DFT-HSE06 gives tetragonal Y2BiPS2 (space group P-4m2, no. 115) a calculated band gap of 0.00 eV.
DFT-PBEsol gives the (010) face of orthorhombic NaLi2AsO4 (space group Pmn2_1, no. 31) (10.4 Å film) a surface energy of 0.43 J/m².
r2SCAN+D3(BJ) gives monoclinic RhSb3Se3S5 (space group Cm, no. 8) a volume of 23.1 Å³ per atom.
DFT-PBEsol gives an Y_Sc center in cubic Sc2IrAl intermetallic (space group Fm-3m, no. 225) (1 in 16) a density of states within about 0.4 eV of the Fermi level of 0.439 states/eV per atom.
vdW-DF3-opt2 gives an ultrathin sheet of monoclinic ZrSSe (space group P2/m, no. 10) (2 layers) a calculated band gap of 0.49 eV. Measurements on bulk ZrSSe (alloy, P-3m1) find a band gap of 1.32 eV (optical absorption).
HISS gives a Li_Cu center in rhombohedral barium copper silicide BaCu2Si (space group R-3m, no. 166) (1 in 16) a density of states within about 0.4 eV of the Fermi level of 0.288 states/eV per atom.
WC predicts that Sc3PdNi2 (space group P4/mmm) has a calculated band gap of 0.00 eV.
DFT-PBEsol predicts that a K_Cs center (site 3 of 4) in triclinic cesium lead oxide Cs2PbO2 (space group P-1, no. 2) (1 in 16) has a substitution energy of 0.08 eV.
DFT-PBEsol gives the (010) face of orthorhombic lanthanum platinum copper germanide La2PtCuGe4 (space group Amm2, no. 38) (6.5 Å film) a density of states within about 0.2 eV of the Fermi level of 0.663 states/eV per atom.
DFT-PBEsol predicts that the (10-10) face of trigonal rhodium germanide RhGe4 (space group P3_121, no. 152) (8.9 Å film) has a density of states within about 0.2 eV of the Fermi level of 0.372 states/eV per atom.
DFT-PBEsol predicts that a neutral Bi-on-Se antisite in Bi2Se3 (space group R-3c) (30-atom cell, Se-rich) has a formation energy of 2.46 eV.
DFT-PBEsol gives the (11-20) face of trigonal Ge3SeTe2 (space group P3m1, no. 156) (6.1 Å film) an ionization energy of 4.77 eV.
PBEsol+DMFT predicts that the (001) face of tetragonal FeZn2 intermetallic (space group I4_1/amd, no. 141) (5.4 Å film) has a largest lasting moment of a d shell in the paramagnet of 1.833 μB, a largest instantaneous moment of a d shell of 2.202 μB and a mass enhancement of the quasiparticles of 7.281.
DFT-r2SCAN gives orthorhombic BaIrIn2 intermetallic (space group Cmcm, no. 63) a formation energy of -0.50 eV per atom.
DFT-r2SCAN gives monoclinic hafnium molybdenum silicide Hf2Mo3Si4 (space group P2_1/c, no. 14) a lattice constant a of 6.682 Å, a lattice constant b of 6.708 Å, a lattice constant c of 6.542 Å, a density of 9.082 g/cm³, a mean distance to the nearest neighbour of 2.523 Å and a β of the conventional cell of 109.2 °.
SOGGA gives the (010) face of monoclinic aluminum niobium oxide AlNbO4 (space group C2/c, no. 15) (10.1 Å film) an electron affinity of 3.96 eV.